Calculated properties

compound & symmetry & system & theory & remark & bulk modulus [GPa] & expt. \\
\hline
MgCo$_{3}$O$_{4}$ & P3m1, trigonal & - & PET-OMat-S (machine-learned potential) & - & 129 & - \\
ordered In$_{0.4}$Ga$_{0.6}$N & R3m, rhombohedral & - & GFN1-xTB (tight binding) & - & 90 & - \\
FeCo$_{2}$Pd & Pmmm, orthorhombic & - & EAM (force field) & - & 167 & - \\
AlN (aluminium nitride) & - & fixed GaN cell & GGA-PBE & - & 127 & unstrained AlN (P63mc): bulk modulus 200 GPa (polycrystal, ultrasonic) \\
LiBr (lithium bromide) & F$\bar{4}$3m, cubic & - & GGA-PBEsol & - & 21 & LiBr (Fm-3m): bulk modulus 23.52 GPa (298 K, isothermal) \\
Fe$_{6}$AlPN$_{2}$ & I$\bar{4}$2m, tetragonal & - & PET-OMat-S (machine-learned potential) & - & 163 & - \\
CsCl-type RuTi & - & - & PET-OMat-S (machine-learned potential) & - & 206 & - \\
Ga5AlN6 & P3m1 & - & r²SCAN+rVV10 & - & 203 & - \\
WNb2SnS8 & C2/m & - & GFN1-xTB (tight binding) & - & 46 & - \\
TiMo$_{3}$S$_{8}$ & P$\bar{6}$m2, hexagonal & - & GFN1-xTB (tight binding) & doubtful: it relaxed to a cell whose proportions differ from the given one's by over 8% & 54 & - \\
InTe (indium(II) telluride) & C2/m, monoclinic & - & PBE+D3(BJ) & - & 30 & InTe (I4/mcm): bulk modulus 28.7 GPa (high-pressure diffraction) \\
ordered In$_{0.8}$Al$_{0.2}$Sb$_{0.2}$As$_{0.8}$ & Cm, monoclinic & - & SevenNet-l3i5 (machine-learned potential) & - & 50 & - \\
In$_{2}$BiBr & Imm2, orthorhombic & - & PET-OMat-S (machine-learned potential) & doubtful: it relaxed to a cell whose proportions differ from the given one's by over 8% & 30 & - \\
ordered MgCdSi$_{0.5}$Ge$_{0.5}$O$_{4}$ & Imm2, orthorhombic & - & MACE-MPA-0 (machine-learned potential) & - & 157 & - \\
ordered Cd$_{0.5}$Zn$_{0.5}$O & P$\bar{6}$m2, hexagonal & - & GGA-PBE & - & 115 & - \\
ordered IrGe$_{0.125}$Si$_{0.875}$ & R3, rhombohedral & - & MACE-MPA-0 (machine-learned potential) & - & 277 & - \\
galena (lead monosulfide) & - & - & r²SCAN & - & 61 & bulk modulus 59.33 GPa (rock salt, single crystal, from stiffness constants) \\
delta-tungsten mononitride & - & - & GGA-PBEsol & - & 406 & bulk modulus 383 GPa \\
IrCoSi$_{4}$ & R$\bar{3}$m, rhombohedral & - & MACE-MPA-0 (machine-learned potential) & - & 175 & - \\
AgS$_{3}$ & Im$\bar{3}$m, cubic & - & PET-OMat-S (machine-learned potential) & - & 64 & - \\
B2 VRu & - & - & GGA-PBEsol & - & 281 & - \\
ordered YSc$_{0.5}$Al$_{0.5}$N$_{2}$ & I4/mmm, tetragonal & - & SevenNet-l3i5 (machine-learned potential) & - & 182 & - \\
AuAl & R-3m & - & GGA-PBEsol & - & 117 & - \\
Ni2ZnTi & Fm-3m & - & GGA-PBEsol & - & 180 & - \\
Hg2SSe & Cm & - & Stillinger-Weber (force field) & - & 59 & - \\
Y$_{6}$ZnGaC$_{2}$ & Fm$\bar{3}$m, cubic & - & PET-MAD-S 1.6 (machine-learned potential) & - & 85 & - \\
GeSi$_{5}$C$_{6}$ & P3m1, trigonal & - & GFN1-xTB (tight binding) & - & 198 & - \\
Zn$_{5}$C$_{2}$Te & P$\bar{6}$2m, hexagonal & - & MACE-MPA-0+D3(BJ) (machine-learned potential) & - & 61 & - \\
ordered CuAlS$_{0.5}$Se$_{1.5}$ & C2, monoclinic & - & PET-OMAD-S (machine-learned potential) & - & 74 & - \\
GaAl$_{2}$F$_{9}$ & P$\bar{3}$m1, trigonal & - & PET-MAD-S 1.6 (machine-learned potential) & - & 129 & - \\
PdCo3 & Pm-3m & - & MACE-MPA-0 (machine-learned potential) & - & 188 & - \\
Cu3Au-type HfIr$_{3}$ & - & - & MACE-MPA-0 (machine-learned potential) & - & 271 & bulk modulus 279 GPa (powder, high-pressure X-ray diffraction) \\